| crystal | space group | functional | result | measured |
|---|---|---|---|---|
| SrAu2Sb2 | P2_1/m, no. 11 | r2SCAN+rVV10 | nearest neighbours (Au–Sb) 2.65 Å; nearest neighbours (Sr–Au) 3.27 Å | - |
| C10H4Cl2N2S | P-1, no. 2 | r2SCAN+rVV10 | elastic constant (C11) 22.5 GPa; elastic constant (C12) 2.2 GPa; elastic constant (C13) 4.9 GPa; elastic constant (C22) 32.7 GPa; elastic constant (C23) 7.8 GPa; elastic constant (C33) 27.7 GPa | - |
| SrAgF4 | C2/m, no. 12 | r²SCAN | volume 15.5 Å³/atom | - |
| ordered BaIn0.5Al3.5 | P-4m2, no. 115 | r²SCAN | quadrupole coupling size (In) 196 MHz; highest NQR line (In) 32.7 MHz | - |
| Cs2Li3GaSe4 | Ibam, no. 72 | r2SCAN+rVV10 | nearest neighbours (Ga–Se) 2.43 Å; nearest neighbours (Li–Se) 2.57 Å; nearest neighbours (Cs–Se) 3.70 Å | - |
| FeGa2GeO6 | C2/c, no. 15 | r2SCAN+U | shear modulus 75.9 GPa; Young's modulus 200 GPa; Poisson ratio 0.32; density 5.66 g/cm³; hydrostatic bulk modulus 184 GPa; universal anisotropy index 0.62 | - |
| Sr2F5 | Ibam, no. 72 | r²SCAN | net magnetic moment 0.14 μB/atom | - |
| YAuAl4Si2 | R-3m, no. 166 | r²SCAN | elastic constant (C11) 178 GPa; elastic constant (C12) 66.7 GPa; elastic constant (C13) 50.1 GPa; elastic constant (C33) 165 GPa; elastic constant (C44) 54.7 GPa; elastic constant (C14) 12.5 GPa | - |
| BaCaNiF7 | P21/c | r2SCAN+U | energy above hull 40 meV/atom; density 4.42 g/cm³ | - |
| Zr5RuCu4 | P4/mmm, no. 123 | r²SCAN | unscreened plasma energy of free electrons 3.62 eV; least unscreened plasma energy over polarisations 2.21 eV; lowest plasmon 13.87 eV; plasmonic quality −ε1/ε2 at 633 nm 0.10; sunlight absorbed by an opaque piece 42 %; daylight through a 10 nm film 29 % | - |
| Hf4RhPd | Cmmm, no. 65 | r²SCAN | states at Fermi level with spin-orbit coupling 0.60 per eV per atom | - |
| La2IrPdAu | P4/nmm, no. 129 | r²SCAN | bulk modulus 88 GPa | - |
| NdNiGe3 | Cmmm, no. 65 | r²SCAN | nearest neighbours (Ni–Ge) 2.34 Å; nearest neighbours (Nd–Ge) 3.11 Å | - |
| L21 Fe2CrAl | - | r²SCAN | log moment slope with log volume 2.50; hydrostatic bulk modulus 124 GPa | - |
| monoclinic double perovskite Sr2SmNbO6 | - | r²SCAN | shear modulus 71.3 GPa; Young's modulus 183 GPa; Poisson ratio 0.29; density 5.88 g/cm³; hydrostatic bulk modulus 143 GPa; universal anisotropy index 0.20 | - |
| Cu2(OH)3Cl | P21/m | r2SCAN+rVV10 | shear modulus 24.5 GPa; Young's modulus 63.1 GPa; Poisson ratio 0.29; density 3.69 g/cm³; hydrostatic bulk modulus 47.2 GPa; universal anisotropy index 0.70 | density 3.6 g/cm³ (botallackite, approximate) |
| L12 LuPd3 | - | r²SCAN | calculated band gap 0.00 eV | band gap 0 eV (a metal, no gap) |
| Ba2NpVS6 | C2/m | r²SCAN | sizes of spin moments (with spin-orbit coupling, Np) 2.36 μB; sizes of spin moments (with spin-orbit coupling, V) 1.50 μB; net spin moment (with spin-orbit coupling) 3.88 μB per formula unit | - |
| PaVO4 | Cmmm, no. 65 | r2SCAN + SOC | spin magnetisation 0.30 T | - |
| CsBiSiS4 | P2_1/c, no. 14 | r2SCAN+rVV10 | distance to the next valence band 0.00 eV | - |
| ordered CuTe0.5Se1.5 | Cc, no. 9 | r²SCAN | bulk over shear modulus 2.39; longitudinal sound speed 3.42 km/s; transverse sound speed 1.77 km/s; mean sound speed 1.98 km/s; Debye temperature 207 K; minimum lattice thermal conductivity 0.47 W/(m K) | - |
| CaV3O8 | C2/m, no. 12 | r2SCAN+U | bulk modulus 70 GPa | - |
| Na3Pu3TeS8 | R-3m, no. 166 | r2SCAN shifted to the HSE06 gap | refractive index at 589 nm (across c) 2.99; refractive index at 589 nm (along c) 2.34 | - |
| Mn3O2F6 | Pc | r2SCAN+U | states at the Fermi level 0.016 per eV per atom | - |
| Ba2BiNbO6 | C2/m, no. 12 | r2SCAN shifted to the HSE06 gap + SOC | onset of direct absorption at 1 per μm 2.84 eV; calculated onset above band gap 0.12 eV; onset of direct absorption at 10 per μm 3.37 eV; direct absorption at 589 nm 0.00 per μm; efficiency of an ideal solar cell 0.5 μm thick by direct absorption 6.5 % | - |
| Y2NiIrZn | Imm2, no. 44 | r²SCAN | formation energy -0.65 eV/atom | - |
| Ca8Rh2Sn | C2/m, no. 12 | r²SCAN | states at the Fermi level 0.59 per eV per atom | - |
| Ca9In3N2 | P-3m1, no. 164 | r²SCAN | log moment slope with log volume -0.03; hydrostatic bulk modulus 38.5 GPa | - |
| Sc6SnGe2Te3 | C2/m, no. 12 | r²SCAN | interband ε2 (0.5 eV) 8.1; interband ε2 (0.75 eV) 11; interband ε2 (1 eV) 17; interband ε2 (1.25 eV) 18; interband ε2 (1.5 eV) 19; interband ε2 (2 eV) 14 | - |
| Ti4SnP2S | P-6m2 | r²SCAN | states at the Fermi level 0.65 per eV per atom | - |
| Li2AgThCl8 | P-1, no. 2 | r2SCAN+rVV10 | sizes of spin moments (with spin-orbit coupling, Ag) 0.36 μB | - |
| LaPaS3 | Pnma, no. 62 | r²SCAN | nearest neighbours (Pa–S) 2.81 Å; nearest neighbours (La–S) 2.89 Å | - |